Calculated properties

crystal, symmetry, system, theory, remark, result, measured
BVSi₂, "R3m, no. 160", under 8 GPa, PBEsol, -, mean atomic volume 11.7 Å³/atom, -
Au₂HgSiTe₄, "I4̄2m, no. 121", -, PET-OMAD-S (machine-learned potential), without LO-TO splitting, highest phonon wavenumber at q = 0 (without LO–TO splitting) 322 cm^-1, -
SrZn₂P₂, "P3̄m1, no. 164", +3% [112̄0]/[0001] shear strain, LDA, -, calculated VBM–CBM gap 0.70 eV, "SrZn2P2 (P-3m1): optical gap 1.7 eV (an indirect gap, at an unstated temperature, from a diffuse-reflectance Tauc plot, on a powder)"
LiSbO₂, "C2/c, no. 15", -, PBEsol, -, electron effective mass 0.39 m_0, -
HfNbTi2O8, Cmm2, -, r²SCAN, doubtful: it includes the strain energy of another functional's geometry, enthalpy of formation -3.28 eV atom⁻¹, -
PtAu, "P4/mmm, no. 123", "(110) biaxial strain, ε = +1%", PBEsol, -, ε_⊥ (normal to the (110) plane) -1.609 %, -
Cd2ZnSSe2, Cm, +1% biaxial strain in the (100) plane, Stillinger-Weber (force field), -, mean atomic volume 25.2 Å³/atom, -
Al₂PBi, "R3m, no. 160", "(112̄0) biaxial strain, ε = -0.75%", PBE, -, density of states N(E) averaged over approximately E_F ± 0.2 eV 0.049 states/eV per atom; strain-induced change in total energy 1.047 meV/atom; average in-plane stress (tensile positive) -0.847 GPa, -
NbZr₃O₈, "R3̄m, no. 166", under 5 GPa, PBEsol, -, (V − V_0)/V_0 -1.833 %, -
Ag₃AsSe₃, "R3c, no. 161", -, AM05, doubtful: it includes the strain energy of another functional's geometry, enthalpy of formation -0.04 eV atom⁻¹, "formation enthalpy -102 kJ/mol (at 298 K, by electromotive force measurements)"
CdZnSi2O6, R3, -, PBEsol, doubtful, hole effective mass (harmonic mean over directions) 2.190 m_0, -
In2Ga2N3As, Pm, -1.5% uniaxial strain along [100], GFN1-xTB (tight binding), -, mean atomic volume 16.8 Å³/atom, -
HfMoWTiO₈, "Pmmm, no. 47", +2% biaxial (100) strain at constant perpendicular cell length, PET-OMat-S (machine-learned potential), doubtful: it relaxed to a cell whose proportions differ from the given one's by over 8%, strain-induced change in total energy 12.38 meV/atom; average in-plane stress (tensile positive) 7.825 GPa, -
TaTi₃Si₂Ge₂, "Pmmm, no. 47", "(100) biaxial strain, ε = -3%", PBE, -, mean atomic volume 15.3 Å³/atom, -
Ba2SrTi3O9, P4/mmm, -3% uniaxial strain along [100], PBEsol, -, strain-induced change in total energy 10.71 meV/atom; uniaxial tensile stress (negative in compression) -9.437 GPa, -
Sn2HgSe3, P-3m1, -, PET-OMat-S (machine-learned potential), -, lowest optical phonon frequency at Γ (imaginary shown as negative) -38.01 cm^-1, -
ordered Hf₀.₅Ti₀.₅N, "P4/mmm, no. 123", "(001) biaxial strain, ε = +1.5%", PBEsol, doubtful, strain-induced change in total energy 8.787 meV/atom, -
FeMnNi₂, "F4̄3m, no. 216", -, MACE-MPA-0 (machine-learned potential), not the ground state; without LO-TO splitting, highest phonon wavenumber at q = 0 (without LO–TO splitting) 223 cm^-1, -
Ti₃V₂N₅, "Immm, no. 71", -1% [100] uniaxial strain, PBEsol, -, density of states N(E) averaged over approximately E_F ± 0.2 eV 0.607 states/eV per atom; strain-induced change in total energy 1.233 meV/atom; uniaxial tensile stress (negative in compression) -4.294 GPa, -
ordered In₀.₇₅Al₀.₂₅N, "Pm, no. 6", "(100) biaxial strain, ε = +0.75%", PET-OMat-S (machine-learned potential), -, strain-induced change in total energy 1.342 meV/atom; average in-plane stress (tensile positive) 1.972 GPa, -
Ti₂MoN₃, "P3̄m1, no. 164", -, SevenNet-0 (machine-learned potential), -, lowest optical phonon frequency at Γ (imaginary shown as negative) 96.89 cm^-1, -
PdPtS₄O₁₀, "P1̄, no. 2", -, rVV10, -, calculated smallest valence-to-conduction band gap at the same k-point 0.520 eV, -
Cd7ZnS4Te4, R3m, +1% uniaxial strain along [0001], Stillinger-Weber (force field), -, strain-induced change in total energy 0.683 meV/atom; uniaxial tensile stress (negative in compression) 0.775 GPa, -
Cd₃ZnSe₂Te₂, "Cm, no. 8", -1% [001] uniaxial strain, LDA, -, hole effective mass (harmonic mean over directions) 0.124 m_0; strain-induced change in total energy 0.444 meV/atom; uniaxial tensile stress (negative in compression) -0.488 GPa, -